DFT results

compound	symmetry	case	method	volume [Å³ per atom]	expt.
defect chalcopyrite HgIn2Te4	I-4	-	PBE	37	volume = 33.81 Å³/atom (diffraction)
trigonal CaAl2Ge2	P-3m1	-	PBEsol	21	volume = 21.68 Å³/atom (293 K, diffraction)
Ti	Fm-3m	at 4 GPa	PBEsol	16	Ti (P63/mmc) at ambient pressure: volume = 17.66 Å³/atom (diffraction)
tetragonal LaC2	-	at a pressure of 12 GPa	r2SCAN	15	LaC2 (I4/mmm) at ambient pressure: volume = 16.95 Å³/atom (diffraction)
TaNbC	P3m1	-	MACE-MPA-0 (machine-learned potential)	14	-
wurtzite SiGe	-	(0001) biaxial strain, ε = -2.4%	Tersoff (force field)	20	-
B2 CoAl	Pm-3m	uniaxial strain ε = +1.5% along [110]	EAM (force field)	11	-
monoclinic Na3ScIn2S6	C2/m	-	LDA	20	-